First-principles data

crystal & symmetry & functional & formation energy [eV per atom] & expt. \\
\hline
Th3P4-type La$_3$Se$_4$ & - & RPBE & -1.93 & formation enthalpy -1340 kJ/mol (298 K) \\
orthorhombic OsB2 & Pmmn & rVV10 & -0.15 & - \\
D022 titanium trialuminide & - & DFT (r2SCAN) & -0.43 & formation enthalpy -34 kcal/mol \\
GdFeO3-type barium zirconium trisulfide & - & DFT-PBEsol & -1.90 & - \\
Ba$_2$EuSbO$_6$ & Fm$\bar{3}$m & revPBE & -2.29 & - \\
Li$_2$In$_2$SiS$_6$ & Cc & BEEF-vdW & -0.90 & - \\
LiMnPO$_4$ (lithium manganese(II) phosphate) & Pnma & r2SCAN0 & -2.57 & - \\
barium cobalt fluoride BaCoF$_4$ & Cmc2$_1$ & hybrid DFT (HSE06) & -3.29 & - \\